PBEsol run on NbO6Sn2Ti in P4/mmm (remark: doubtful) finished: maximum local spin moment = 0.144 μB
PBE+U run on Gd2Co9C6 in P6/mmm finished: maximum local spin moment = 6.890 μB
PBE run on MnNd2O4 in I4/mmm, same cell size and shape as Nd2CuO4 (remark: doubtful: differences from other cells or methods may come from unequal k-meshes, smearings or other settings) finished: maximum local spin moment = 2.871 μB
HSE06 run on CaFeOS in Cmc21, -1.5% biaxial strain in the (001) plane finished: maximum local spin moment = 3.435 μB
AM05 run on thortveitite-type Mn2O7P2, -0.5% equibiaxial strain in (100) finished: maximum local spin moment = 4.587 μB, strain energy per atom = 0.355 meV/atom, mean in-plane stress (negative in compression) = -0.999 GPa
HSE06 run on ClNdO in Cmme finished: maximum local spin moment = 2.829 μB
rSCAN run on F6KMn2Rb in Fm-3m finished: maximum local spin moment = 4.581 μB
rev-vdW-DF2 run on I6MnNb in P-31m finished: maximum local spin moment = 4.054 μB
r2SCAN run on Cr3GeNa3O8 in P2/m finished: maximum local spin moment = 2.700 μB
PBE run on Ca3MgNi14 in R3m finished: maximum local spin moment = 0.460 μB
r2SCAN run on FeO6Pb2Ta in Fm-3m, ferromagnetic (001) planes stacked antiferromagnetically finished: maximum local spin moment = 3.959 μB, energy relative to the ferromagnetically initialized state = -8.77 meV per Fe atom [experiment: FeO6Pb2Ta (alloy, R3m): ordered moment 3.08 μB (for Fe, 10 K, neutron powder diffraction)]
PBE+U run on Na3Cr2FeO6 in C2/m finished: maximum local spin moment = 4.270 μB